Simulation summary

When W24N47Cl [P1] is calculated with r2SCAN, the formation enthalpy is -0.29 eV per atom.
We ran r2SCAN on Fe5Pd3 [C2/m] and found that its formation enthalpy is -0.06 eV per atom.
We ran r2SCAN on Ba6IrO8 [Fm-3m] and found that its formation enthalpy is -2.35 eV per atom.
We ran r²SCAN+rVV10 on RaHgSe [P4/nmm] and found that its formation enthalpy is -1.39 eV per atom.
We ran r²SCAN+rVV10 on V2O5 [C2/m] and found that its formation enthalpy is -2.46 eV per atom. As measured, V2O5 (Pmmn) has a formation enthalpy of -1551 kJ/mol (powder, 298 K, standard enthalpy quoted from the CRC Handbook).
When LiTlMgZnS4 [I-4] is calculated with r²SCAN+rVV10, the formation enthalpy is -1.02 eV per atom.
When CaNiGa3 [I4mm] is calculated with r2SCAN, the formation enthalpy is -0.48 eV per atom.
We ran r2SCAN on ZnTa2O6 [Pbcn] and found that its formation enthalpy is -2.79 eV per atom.